Relaxed structures from a DFT study of Sr on C's site in Si2CN4 (Aea2)

They can include metastable forms and reference structures, such as a clean host or a free molecule. Learned potentials proposed many of the starting structures, and made any amorphous part.

A periodic cell (C11N48Si24Sr, charge +2), relaxed in DD-RSH-CAM with forces of up to 0.14 eV/Å left:
84
Lattice="10.9346 0 0 5.4673 -6.963 -7.2743 5.4673 6.963 -7.2743" pbc="T T T"
C 16.343 0.071 -14.353
Sr 13.228 -0.105 -14.332
N 13.802 -1.167 -11.854
N 19.339 -1.161 -11.92
C 19.127 0.012 -11.941
N 13.478 1.189 -11.877
N 18.916 1.183 -11.927
C 13.668 0.016 -11.74
Si 7.671 -4.085 -9.708
Si 13.143 -4.138 -9.668
Si 10.41 -2.785 -9.696
Si 15.87 -2.797 -9.686
Si 11.447 2.841 -9.677
Si 16.931 2.811 -9.709
Si 8.717 4.118 -9.712
Si 14.19 4.172 -9.673
N 16.24 -1.172 -9.482
N 10.71 -1.143 -9.47
C 10.906 0.032 -9.48
C 16.419 0.005 -9.496
N 11.106 1.208 -9.457
N 16.588 1.184 -9.478
N 11.639 -3.724 -8.933
N 17.112 -3.738 -8.933
N 8.914 -3.201 -8.927
N 14.373 -3.177 -8.93
N 7.484 3.222 -8.918
N 12.949 3.232 -8.93
N 15.693 3.734 -8.93
N 10.213 3.805 -8.927
Si 6.019 -4.074 -7.257
Si 11.487 -4.072 -7.268
Si 8.757 -2.792 -7.265
Si 14.205 -2.773 -7.268
Si 7.667 2.799 -7.259
Si 13.085 2.832 -7.268
Si 15.833 3.971 -7.263
Si 10.362 4.198 -7.264
C 8.219 0.006 -7.055
C 13.632 0.029 -7.06
N 5.447 5.717 -7.116
N 10.457 5.901 -7.066
N 11.141 -5.739 -7.049
N 8.362 -1.176 -7.031
N 13.885 -1.135 -7.049
N 8.076 1.19 -7.035
N 13.379 1.195 -7.03
N 15.777 6.703 -7.037
N 7.556 -3.789 -6.494
N 12.984 -3.726 -6.51
N 10.248 -3.167 -6.498
N 15.712 -3.169 -6.502
N 6.159 3.141 -6.489
N 11.603 3.295 -6.503
N 14.34 3.747 -6.502
N 8.832 3.853 -6.506
Si 13.132 -4.139 -4.852
Si 7.674 -4.085 -4.8
Si 4.933 -2.806 -4.829
Si 10.415 -2.775 -4.83
Si 5.983 2.791 -4.809
Si 11.454 2.851 -4.845
Si 8.715 4.12 -4.801
Si 14.199 4.166 -4.837
C 10.93 0.037 -4.651
N 5.271 -1.181 -4.572
N 10.743 -1.139 -4.607
C 5.449 -0.004 -4.595
N 5.613 1.175 -4.561
N 11.126 1.214 -4.644
N 6.161 -3.753 -4.075
N 11.637 -3.736 -4.086
N 3.434 -3.214 -4.086
N 8.909 -3.17 -4.066
N 7.491 3.189 -4.068
N 12.96 3.232 -4.089
N 4.772 3.782 -4.087
N 10.225 3.783 -4.079
C 2.72 0.016 -2.393
N 2.857 -1.165 -2.254
C 8.215 0.019 -2.177
N 2.532 1.186 -2.219
N 8.004 1.19 -2.157
N 8.428 -1.155 -2.148

A periodic cell (C11N48Si24Sr, charge +1, net moment 1 μB), relaxed in DD-RSH-CAM with forces of up to 0.11 eV/Å left:
84
Lattice="10.9346 0 0 5.4673 -6.963 -7.2743 5.4673 6.963 -7.2743" pbc="T T T"
Sr 13.414 -0.073 -14.296
C 16.393 0.026 -14.344
N 18.884 1.213 -11.952
C 19.11 0.048 -11.887
N 13.866 -1.222 -11.825
N 19.325 -1.121 -11.776
C 13.67 -0.053 -11.675
N 13.455 1.119 -11.737
Si 7.631 -4.157 -9.711
Si 13.088 -4.128 -9.669
Si 10.337 -2.799 -9.661
Si 11.483 2.812 -9.651
Si 16.886 2.844 -9.66
Si 8.737 4.08 -9.704
Si 14.193 4.196 -9.681
Si 15.878 -2.867 -9.649
N 16.294 -1.212 -9.462
C 16.4 -0.015 -9.47
N 16.498 1.183 -9.454
N 10.642 -1.155 -9.415
C 10.892 0.01 -9.432
N 11.147 1.175 -9.411
N 17.038 -3.96 -8.923
N 11.583 -3.726 -8.918
N 8.828 -3.227 -8.907
N 14.334 -3.175 -8.933
N 7.492 3.181 -8.924
N 12.994 3.219 -8.916
N 10.235 3.758 -8.915
N 15.729 3.922 -8.922
Si 5.862 -4.592 -7.286
Si 11.428 -4.081 -7.255
Si 14.214 -2.818 -7.256
Si 10.407 4.134 -7.252
Si 15.91 4.535 -7.279
N 5.467 -6.31 -7.244
Si 8.598 -2.887 -7.235
Si 7.612 2.82 -7.245
Si 13.22 2.885 -7.244
N 10.569 5.837 -7.054
N 5.669 6.275 -7.131
N 11.128 -5.768 -7.044
N 8.17 -1.243 -6.984
N 14.02 -1.13 -7.029
C 8.022 -0.051 -7.013
C 13.804 0.051 -7.03
N 7.865 1.142 -7.005
N 13.599 1.233 -6.994
N 7.462 -4.054 -6.52
N 12.908 -3.667 -6.495
N 15.675 -3.438 -6.513
N 10.143 -3.218 -6.498
N 11.671 3.247 -6.504
N 6.155 3.432 -6.505
N 8.884 3.765 -6.493
N 14.388 3.973 -6.522
Si 4.944 -2.873 -4.887
Si 5.936 2.857 -4.878
Si 7.641 -4.185 -4.796
Si 13.098 -4.108 -4.843
Si 10.361 -2.807 -4.837
N 5.288 -1.199 -4.779
C 5.438 -0.008 -4.799
N 5.579 1.183 -4.791
Si 11.475 2.818 -4.848
Si 8.725 4.064 -4.794
Si 14.188 4.224 -4.827
N 10.671 -1.16 -4.652
C 10.921 0.004 -4.681
N 11.179 1.169 -4.672
N 6.153 -3.782 -4.054
N 11.601 -3.734 -4.064
N 3.434 -3.208 -4.093
N 8.867 -3.215 -4.073
N 7.454 3.171 -4.077
N 12.96 3.236 -4.087
N 10.229 3.72 -4.058
N 4.734 3.782 -4.056
C 2.77 -0.034 -2.401
N 2.618 1.145 -2.303
N 2.913 -1.209 -2.22
N 8.332 -1.143 -2.214
C 8.144 0.033 -2.198
N 7.932 1.203 -2.142

A periodic cell (C11N48Si24Sr), relaxed in DD-RSH-CAM:
84
Lattice="10.9346 0 0 5.4673 -6.963 -7.2743 5.4673 6.963 -7.2743" pbc="T T T"
C 16.378 0.033 -14.343
N 18.889 1.212 -11.955
C 19.113 0.045 -11.884
N 13.885 -1.22 -11.799
N 19.312 -1.123 -11.758
C 13.683 -0.047 -11.677
N 13.458 1.121 -11.731
Si 7.631 -4.15 -9.708
Si 13.093 -4.129 -9.666
Si 10.339 -2.801 -9.662
Si 11.481 2.819 -9.656
Si 16.878 2.857 -9.653
Si 8.735 4.093 -9.705
Si 14.199 4.188 -9.682
Si 15.89 -2.874 -9.641
N 16.284 -1.207 -9.465
C 16.402 -0.012 -9.473
N 16.515 1.184 -9.457
N 10.655 -1.155 -9.42
C 10.895 0.013 -9.439
N 11.138 1.181 -9.414
N 17.051 -3.942 -8.922
N 11.588 -3.725 -8.916
N 8.835 -3.22 -8.907
N 14.338 -3.177 -8.933
N 7.492 3.191 -8.923
N 12.987 3.223 -8.916
N 10.233 3.762 -8.914
N 15.718 3.912 -8.923
N 5.603 -6.3 -7.326
Si 5.844 -4.67 -7.286
Si 11.426 -4.079 -7.253
Si 14.221 -2.818 -7.253
Si 10.407 4.14 -7.25
Si 15.935 4.618 -7.272
Si 8.591 -2.894 -7.233
Si 7.604 2.827 -7.242
Si 13.228 2.899 -7.242
N 10.571 5.839 -7.055
N 11.132 -5.765 -7.043
N 8.184 -1.235 -6.993
N 13.999 -1.126 -7.04
C 8.038 -0.044 -7.02
C 13.79 0.055 -7.038
N 7.887 1.15 -7.01
N 13.587 1.238 -7.001
N 5.522 6.201 -6.98
Sr 7.797 6.688 -7.02
N 7.461 -4.032 -6.52
N 12.908 -3.666 -6.494
N 15.674 -3.418 -6.52
N 10.148 -3.207 -6.499
N 11.667 3.249 -6.505
N 6.154 3.416 -6.505
N 8.88 3.78 -6.49
N 14.39 3.971 -6.525
Si 4.942 -2.875 -4.899
Si 5.94 2.863 -4.883
Si 7.636 -4.185 -4.813
Si 13.101 -4.109 -4.843
Si 10.359 -2.81 -4.835
N 5.28 -1.195 -4.764
C 5.439 -0.006 -4.787
N 5.591 1.184 -4.778
Si 11.483 2.823 -4.846
Si 8.729 4.071 -4.784
Si 14.197 4.227 -4.84
C 10.924 0.006 -4.68
N 11.184 1.169 -4.681
N 10.671 -1.159 -4.649
N 6.152 -3.776 -4.056
N 11.603 -3.734 -4.064
N 3.433 -3.206 -4.091
N 8.865 -3.218 -4.078
N 7.458 3.172 -4.073
N 12.966 3.244 -4.09
N 10.233 3.717 -4.056
N 4.736 3.777 -4.053
C 2.794 -0.019 -2.402
N 2.665 1.16 -2.354
N 2.914 -1.201 -2.215
N 8.319 -1.148 -2.238
C 8.142 0.028 -2.205
N 7.928 1.199 -2.142

A periodic cell (C11N48Si24Sr, charge -1, net moment 1 μB), relaxed in DD-RSH-CAM:
84
Lattice="10.9346 0 0 5.4673 -6.963 -7.2743 5.4673 6.963 -7.2743" pbc="T T T"
C 16.371 0.018 -14.335
Sr 10.94 -0.043 -12.403
N 19.342 -1.159 -12.095
N 13.92 -1.071 -12
C 19.087 -0.003 -11.974
C 13.751 0.104 -11.947
N 13.425 1.255 -11.878
N 18.969 1.188 -11.826
Si 7.696 -4.028 -9.751
Si 11.415 2.86 -9.754
Si 13.117 -4.117 -9.742
Si 15.865 -2.782 -9.705
N 11.017 1.179 -9.701
Si 16.945 2.863 -9.69
Si 8.719 4.23 -9.732
Si 10.381 -2.911 -9.633
N 10.767 -1.196 -9.595
C 10.892 -0.007 -9.566
Si 14.192 4.165 -9.627
N 16.092 -1.113 -9.496
C 16.356 0.048 -9.526
N 16.604 1.213 -9.534
N 17.144 -3.635 -8.96
N 14.37 -3.222 -8.956
N 7.533 3.233 -8.997
N 12.919 3.166 -8.98
N 10.212 3.796 -8.962
N 11.667 -3.744 -8.87
N 8.889 -3.138 -8.856
N 15.707 3.767 -8.883
Si 7.762 2.716 -7.367
Si 6.002 -4.076 -7.29
Si 14.199 -2.862 -7.285
N 12.968 0.973 -7.308
N 8.549 1.214 -7.344
Si 12.964 2.657 -7.333
Si 10.358 4.167 -7.29
Si 11.483 -4.14 -7.22
Si 8.76 -2.767 -7.215
C 13.383 -0.136 -7.19
C 8.495 0.041 -7.151
N 13.751 -1.255 -7.053
Si 15.858 3.692 -7.15
N 10.718 5.806 -7.076
N 11.082 -5.768 -6.992
N 5.509 -5.638 -7.024
N 8.484 -1.13 -6.934
N 6.232 2.649 -6.7
N 14.283 3.312 -6.552
N 13.002 -3.822 -6.493
N 7.514 -3.661 -6.491
N 10.27 -3.166 -6.47
N 15.714 -3.087 -6.535
N 11.55 3.208 -6.534
N 8.84 3.819 -6.548
N 5.192 4.644 -5.781
Si 5.952 3.026 -4.959
Si 14.439 4.113 -4.998
Si 4.932 -2.677 -4.878
Si 8.729 4.195 -4.882
Si 13.152 -4.123 -4.818
Si 7.666 -4.026 -4.842
Si 10.421 -2.741 -4.812
Si 11.497 2.912 -4.837
N 5.264 -1.081 -4.583
N 10.763 -1.103 -4.591
C 5.536 0.105 -4.609
C 10.964 0.078 -4.608
N 5.816 1.248 -4.576
N 11.167 1.25 -4.588
N 6.138 -3.695 -4.126
N 11.642 -3.708 -4.079
N 3.44 -3.143 -4.114
N 7.455 3.372 -4.104
N 12.982 3.351 -4.125
N 10.218 3.824 -4.108
N 8.912 -3.136 -4.044
N 4.632 3.422 -3.852
C 2.727 0.088 -2.257
N 7.992 1.187 -2.336
N 2.902 -1.099 -2.218
C 8.187 0.016 -2.233
N 2.548 1.263 -2.246
N 8.37 -1.161 -2.098

A periodic cell (C11N48Si24Sr, charge -2), relaxed in DD-RSH-CAM with forces of up to 0.12 eV/Å left:
84
Lattice="10.9346 0 0 5.4673 -6.963 -7.2743 5.4673 6.963 -7.2743" pbc="T T T"
C 16.37 0.024 -14.337
Sr 10.958 0.003 -12.503
N 19.329 -1.159 -12.124
N 13.925 -1.057 -11.999
C 19.081 -0.005 -11.982
C 13.753 0.119 -11.926
N 18.936 1.18 -11.808
N 13.454 1.273 -11.825
Si 11.413 2.866 -9.758
Si 13.112 -4.109 -9.739
Si 7.682 -4.032 -9.743
Si 15.871 -2.799 -9.689
N 11.011 1.188 -9.706
Si 16.945 2.86 -9.69
Si 8.718 4.234 -9.736
Si 10.371 -2.901 -9.623
N 10.755 -1.187 -9.566
C 10.882 0.001 -9.575
Si 14.192 4.167 -9.623
N 16.093 -1.117 -9.495
C 16.359 0.042 -9.525
N 16.608 1.209 -9.534
N 17.136 -3.657 -8.962
N 14.363 -3.222 -8.956
N 7.535 3.23 -9.001
N 12.916 3.171 -8.977
N 10.209 3.797 -8.958
N 11.662 -3.739 -8.863
N 15.704 3.756 -8.876
N 8.882 -3.141 -8.849
N 8.572 1.228 -7.351
Si 7.766 2.722 -7.369
Si 5.982 -4.225 -7.272
Si 14.219 -2.868 -7.279
N 12.937 0.967 -7.312
Si 12.956 2.652 -7.332
Si 10.353 4.173 -7.29
Si 11.484 -4.13 -7.213
Si 8.744 -2.772 -7.207
C 13.353 -0.144 -7.198
C 8.515 0.052 -7.159
N 13.717 -1.263 -7.068
Si 15.857 3.674 -7.144
N 10.726 5.81 -7.084
N 5.635 -5.755 -7.034
N 11.078 -5.762 -6.991
N 8.506 -1.117 -6.945
N 6.24 2.638 -6.704
N 15.733 -3.052 -6.555
N 14.279 3.294 -6.551
N 13.005 -3.822 -6.488
N 7.51 -3.64 -6.474
N 10.273 -3.154 -6.465
N 11.546 3.216 -6.531
N 8.839 3.826 -6.54
N 5.188 4.61 -5.767
Si 5.945 3.037 -4.958
Si 14.446 4.114 -4.998
Si 4.937 -2.676 -4.903
Si 8.724 4.213 -4.874
Si 13.158 -4.131 -4.816
Si 7.66 -4.021 -4.846
Si 10.418 -2.738 -4.805
Si 11.498 2.924 -4.831
N 5.238 -1.072 -4.565
N 10.767 -1.097 -4.586
C 5.521 0.11 -4.601
C 10.963 0.085 -4.608
N 5.808 1.253 -4.574
N 11.16 1.257 -4.598
N 6.143 -3.67 -4.116
N 11.645 -3.705 -4.078
N 3.445 -3.147 -4.117
N 7.451 3.38 -4.103
N 12.98 3.363 -4.124
N 10.215 3.829 -4.106
N 8.912 -3.125 -4.037
N 4.63 3.428 -3.839
C 2.739 0.088 -2.277
N 7.982 1.189 -2.341
N 2.596 1.263 -2.316
N 2.9 -1.104 -2.212
C 8.186 0.021 -2.228
N 8.366 -1.157 -2.089

A periodic cell (C11N48Si24Sr, charge -2), relaxed in DD-RSH-CAM with forces of up to 0.14 eV/Å left:
84
Lattice="10.9346 0 0 5.4673 -6.963 -7.2743 5.4673 6.963 -7.2743" pbc="T T T"
C 16.383 0.009 -14.354
N 13.745 -1.176 -11.9
N 19.154 -1.181 -11.784
C 19.06 0.003 -11.846
N 18.925 1.193 -11.823
C 13.709 0.023 -11.658
N 13.571 1.182 -11.512
Si 7.703 -4.019 -9.756
Si 10.437 -2.821 -9.77
Si 11.381 2.828 -9.752
Si 13.145 -4.214 -9.71
Si 15.882 -2.851 -9.67
N 10.911 -1.187 -9.668
Si 16.886 2.81 -9.697
Si 14.116 4.027 -9.749
Si 8.667 4.197 -9.694
C 10.91 0.006 -9.642
N 10.91 1.199 -9.599
N 16.114 -1.177 -9.451
C 16.382 -0.015 -9.469
N 16.645 1.148 -9.444
N 11.651 -3.772 -8.952
N 8.945 -3.112 -8.955
N 12.872 3.125 -8.953
N 17.149 -3.718 -8.896
N 14.379 -3.291 -8.94
N 7.445 3.248 -8.94
N 15.629 3.704 -8.943
N 10.166 3.792 -8.942
N 9.106 -0.869 -7.382
Si 11.461 -4.135 -7.281
Si 14.192 -2.897 -7.279
Si 8.874 -2.551 -7.318
N 12.909 0.921 -7.297
Si 12.945 2.614 -7.307
Si 7.661 2.849 -7.283
Si 10.355 4.155 -7.271
Si 6.244 -3.828 -7.157
C 13.353 -0.176 -7.2
C 8.626 0.202 -7.226
Si 15.659 3.878 -7.217
N 11.081 -5.776 -7.067
N 13.768 -1.284 -7.079
N 10.73 5.795 -7.054
N 8.19 1.293 -7.04
Sr 6.647 6.417 -6.744
N 12.975 -3.848 -6.512
N 10.278 -3.173 -6.518
N 15.682 -3.154 -6.514
N 6.154 3.069 -6.55
N 11.511 3.157 -6.515
N 14.271 3.189 -6.492
N 8.81 3.906 -6.518
N 7.515 -2.911 -6.437
N 6.703 -5.195 -6.324
N 15.528 5.285 -6.348
Si 14.484 4.394 -5.191
Si 7.503 -4.206 -5.084
Si 6.019 2.776 -4.857
Si 13.099 -4.157 -4.825
Si 4.872 -2.791 -4.844
Si 10.332 -2.843 -4.829
Si 11.503 2.841 -4.811
Si 8.731 4.164 -4.802
N 10.694 -1.185 -4.583
N 5.073 -1.136 -4.564
C 5.423 -0.001 -4.597
C 10.896 -0.004 -4.615
N 5.761 1.137 -4.567
N 11.097 1.173 -4.595
N 11.591 -3.774 -4.085
N 6.118 -3.665 -4.085
N 8.846 -3.297 -4.127
N 3.356 -3.156 -4.08
N 7.53 3.16 -4.099
N 12.971 3.257 -4.108
N 4.792 3.697 -4.116
N 10.231 3.773 -4.071
N 8.293 -1.268 -2.255
C 8.141 -0.089 -2.253
N 2.619 1.244 -2.253
C 2.731 0.068 -2.223
N 7.988 1.1 -2.211
N 2.785 -1.136 -2.062

A periodic cell (C11N48Si24Sr, charge -1, net moment 1 μB), relaxed in DD-RSH-CAM:
84
Lattice="10.9346 0 0 5.4673 -6.963 -7.2743 5.4673 6.963 -7.2743" pbc="T T T"
C 16.451 -0.002 -14.397
C 10.853 0.105 -14.372
N 13.583 1.18 -12.127
N 13.835 -1.194 -12.016
C 13.71 -0.006 -11.989
C 19.182 0.048 -11.951
N 18.934 1.213 -11.959
N 19.446 -1.113 -11.921
N 16.055 1.214 -9.769
Si 11.637 2.657 -9.757
Si 16.843 2.717 -9.791
Si 7.666 -4.076 -9.717
Si 10.405 -2.863 -9.71
N 11.633 0.973 -9.73
Si 14.246 4.166 -9.714
Si 13.12 -4.142 -9.644
Si 15.843 -2.767 -9.641
C 11.219 -0.137 -9.613
C 16.108 0.04 -9.577
Si 8.744 3.696 -9.574
N 10.852 -1.257 -9.479
N 16.117 -1.13 -9.362
N 7.438 2.649 -9.124
N 8.889 -3.089 -8.961
N 13.053 3.207 -8.959
N 10.319 3.314 -8.977
N 15.763 3.817 -8.97
N 11.602 -3.823 -8.917
N 17.088 -3.662 -8.916
N 14.332 -3.166 -8.894
N 8.474 4.647 -8.206
Si 7.715 3.025 -7.384
Si 10.163 4.115 -7.423
Si 6.002 -4.027 -7.266
Si 8.736 -2.678 -7.304
Si 13.104 2.911 -7.263
Si 15.875 4.196 -7.305
Si 11.451 -4.124 -7.242
Si 14.184 -2.741 -7.236
N 10.729 5.805 -7.244
N 16.151 5.893 -7.149
N 11.099 -5.773 -6.976
N 5.712 -5.707 -7.029
N 8.404 -1.083 -7.003
N 13.839 -1.103 -7.016
C 8.133 0.102 -7.033
C 13.639 0.078 -7.034
N 7.854 1.245 -7.003
N 13.437 1.249 -7.016
N 7.531 -3.696 -6.551
N 11.621 3.352 -6.55
N 12.961 -3.708 -6.505
N 10.23 -3.141 -6.54
N 15.692 -3.136 -6.469
N 6.214 3.373 -6.528
N 14.385 3.822 -6.535
N 9.035 3.424 -6.278
Si 7.72 -4.101 -4.904
Si 10.416 -2.733 -4.882
Si 6.018 2.846 -4.892
Si 11.438 2.935 -4.902
Si 14.207 4.181 -4.857
Si 13.125 -4.099 -4.84
Si 4.944 -2.798 -4.777
N 5.678 1.187 -4.758
Si 8.754 4.053 -4.785
C 5.481 0.016 -4.657
C 10.94 0.088 -4.682
N 11.12 1.263 -4.668
N 10.763 -1.099 -4.645
N 5.297 -1.16 -4.524
N 6.217 -3.796 -4.13
N 11.603 -3.73 -4.146
N 8.924 -3.167 -4.111
N 12.925 3.329 -4.114
N 4.766 3.739 -4.106
N 3.428 -3.195 -4.033
N 7.469 3.219 -4.02
N 10.244 3.825 -4.008
N 8.418 -1.159 -2.224
C 8.231 0.016 -2.211
N 2.695 1.324 -2.174
N 8.05 1.192 -2.146
Sr 2.731 -0.04 -0.277
